When a (10-10)-oriented surface of Pt5Al intermetallic (space group P-62m, no. 189) (thickness t = 16.6 Å) is calculated with HSE12, the calculated Eg is 0.00 eV. When a (100)-oriented surface of silver copper tin telluride (Ag2CuSnTe4) (space group I-42m, no. 121) (thickness t = 15.3 Å) is calculated with HSE06, the calculated Eg is 0.00 eV. When half-Heusler MnRhSb(110) (thickness t = 10.6 Å) is calculated with LDA, the calculated Eg is 0.00 eV. We ran HSE06 on a (11-20)-oriented surface of Ru2PtAg intermetallic (space group R3m, no. 160) (thickness t = 5.4 Å) and found that its calculated Eg is 0.00 eV. We ran vdW-DF-cx on Pt4Ag intermetallic (space group C2/m, no. 12) and found that its calculated Eg is 0.00 eV. We ran HSE06 on Na2Nb2Se3S (space group P3m1, no. 156) and found that its calculated Eg is 0.98 eV. When a (100)-oriented surface of MgLaPt intermetallic (space group P4/nmm, no. 129) (thickness t = 10.5 Å) is calculated with HSE06, the calculated Eg is 0.00 eV. Experimentally, bulk ZnSnO3 (R-3) has an optical gap of 3.7 eV (at an unstated temperature, by optical absorption). When ilmenite-type zinc metastannate(10-11) (space group R-3, no. 148) (thickness t = 17.5 Å) is calculated with HISS, the calculated Eg is 3.95 eV. When the (110) surface of Sc2RuPd (space group P4/mmm) (6.8 Å film) is calculated with HSE06, the calculated Eg is 0.00 eV. We ran DD-RSH-CAM on Cs2MgZnAg2S4 (space group C222, no. 21) and found that its calculated Eg is 4.00 eV. When CuZnOS (space group P3m1, no. 156) is calculated with PBEsol+U, the calculated Eg is 0.00 eV. When a (001)-oriented surface of tolovkite (IrSbS) (thickness t = 12.1 Å) is calculated with HSE06, the calculated Eg is 1.02 eV.